Calculated properties

| Compound | Symmetry | System | Functional | Remark | Result | lab value |
|---|---|---|---|---|---|---|
| RbIF6 | R-3 | on the lattice of CsIF6 | r²SCAN | without LO-TO splitting | highest-frequency Γ mode without LO–TO splitting 566 cm⁻¹ | - |
| T′-La2CuO4 | I4/mmm | +2% biaxial strain in the (001) plane | r²SCAN | - | mean atomic volume 14.8 A^3/atom | unstrained La2CuO4 (Cmce): volume = 13.58 Å³/atom (diffraction) |
| strontium cadmium oxide Sr$_2$CdO$_3$ | I4/mmm, #139 | under 16 GPa | AM05 | - | mean atomic volume 13.9 A^3/atom | - |
| indium gallium aluminum phosphide InGaAlP$_3$ | P3m1, #156 | under biaxial strain of +1.5% in the (0001) plane | r²SCAN | - | calculated E$_g$ 1.40 eV | - |